DFT results

DFT-PBEsol run on rhombohedral ordered MgSe0.75Te0.25 in R3m finished: electron band mass = 0.18 m0
DFT (r2SCAN) run on cubic WMoCoAl in F-43m finished: mean atomic volume = 13.9 A^3/atom
DFT (r2SCAN) run on trigonal VTi2SiC4 in P3m1, -1.5% uniaxial strain parallel to [11-20] finished: lowest optical phonon frequency at Γ (imaginary shown as negative) = 87.66 cm⁻¹
MACE-MPA-0+D3(BJ) (machine-learned potential) run on trigonal P2Se3 in P-3m1 finished: C44 = 16.63 GPa, Voigt-Reuss-Hill Poisson ratio ν_VRH = 0.316
DFT (r2SCAN) run on K2ZrF6 in P-31m (remark: without LO-TO splitting) finished: highest-frequency Γ mode without LO–TO splitting = 574 cm⁻¹
DFT (r2SCAN) run on cristobalite-type GeO2 in P41212 finished: Voigt–Reuss–Hill shear modulus = 23.20 GPa, Hill-averaged Young's modulus = 47.49 GPa, C11 = 41.71 GPa, C12 = 1.00 GPa, C13 = 6.88 GPa, C33 = 36.57 GPa [measured: GeO2 (amorphous, glass): Young's modulus 43.3 GPa; GeO2 (rutile structure, P42/mnm): shear modulus 150.8 GPa (298 K, isotropic average)]
DFT (r2SCAN) run on CrGaNb2O8 in C2/m (remark: doubtful) finished: directionally averaged hole effective mass (harmonic mean) = 4.402 m0
DFT (r2SCAN) run on monoclinic CsGaSe2 in C2/c finished: ⟨d⟩ from the Ga site to its 4 NNs = 2.420 Å
PBEsol+DMFT run on Y2CoRu3P4 in C222 finished: largest persistent d-electron local moment in the paramagnet = 0.339 μ_B, largest equal-time local magnetic moment of any d shell = 1.442 μ_B, quasiparticle mass renormalisation = 1.311
PET-MAD-S 1.6 (machine-learned potential) run on orthorhombic FrCs3Cl4 in Cmmm finished: bulk modulus K = 14 GPa
DFT-PBEsol run on rhombohedral Sc2Pd3In2 in R-3m finished: bulk modulus K = 109 GPa
DFT-PBEsol run on CsNa2CuO2 in I4/mmm finished: bulk modulus K = 41 GPa
DFT-PBEsol run on trigonal NaHf2N3 in P-3m1, (0001) plane strained biaxially by +0.5% finished: mean atomic volume = 12.6 A^3/atom
vdW-DF-cx run on orthorhombic GeHf3C3Sn in Amm2 (remark: doubtful: it includes the strain energy of another functional's geometry) finished: formation energy per atom = 0.26 eV per atom
vdW-DF-cx run on tetragonal AgZn2AlS4 in I-42m finished: directionally averaged hole effective mass (harmonic mean) = 0.576 m0
DFT-PBEsol run on NiPdIn4 in P4/mmm finished: ρ0 × λ (∥ c) = 10.72 10⁻¹⁶ Ω m²
DFT-PBEsol run on monoclinic Ag2ZnGeS4 in Pc, same cell size and shape as Ag2ZnSiS4 (remark: doubtful) finished: mean electronic dielectric constant ε∞ = 7.701, static refractive index n(0) averaged over directions = 2.775
DFT (r2SCAN) run on tetragonal WNi3Cu2 in P4/mmm finished: mass per unit volume = 11.57 g cm⁻³, average nearest-neighbour interatomic distance = 2.479 Å, a-axis lattice constant = 2.642 Å, ⟨d⟩ from the Cu site to its 12 NNs = 2.521 Å
rVV10 run on BN in Fmm2 (remark: without LO-TO splitting) finished: highest-frequency Γ mode without LO–TO splitting = 1323 cm⁻¹ [measured: BN (hexagonal, P63/mmc): highest zone-centre phonon 1370 cm⁻¹ (Lorentz oscillator parameters from literature infrared data)]
DFT-PBEsol run on rhombohedral Hf2InC in R-3m finished: theoretical Eg = 0.00 eV [measured: Hf2InC (211 MAX phase, P63/mmc): band gap 0 eV (a metal, no gap)]
DFT (r2SCAN) run on rhombohedral SnZn4Se2Te3 in R3m (remark: doubtful: it relaxed to a cell whose proportions differ from the given one's by over 8%) finished: formation energy per atom = -0.39 eV per atom
hybrid DFT (HSE06) run on tetragonal In2Al2SbAs3 in P-4m2 finished: formation energy per atom = -0.40 eV per atom
DFT (r2SCAN) run on tetragonal LiCdPSe4 in I-4 finished: electron band mass = 1.16 m0
DFT-PBEsol run on tetragonal Al4PAs2Sb in I-42m (remark: doubtful) finished: mean electronic dielectric constant ε∞ = 10.04, lattice thermal conductivity at 300 K, averaged over x, y and z = 30.62 W/(m·K), lattice thermal conductivity perpendicular to the c axis at 300 K = 31.57 W/(m·K), lattice thermal conductivity in the c direction at 300 K = 28.72 W/(m·K), average κL at 300 K (isotopically pure) = 31.05 W/(m·K), static refractive index n(0) averaged over directions = 3.169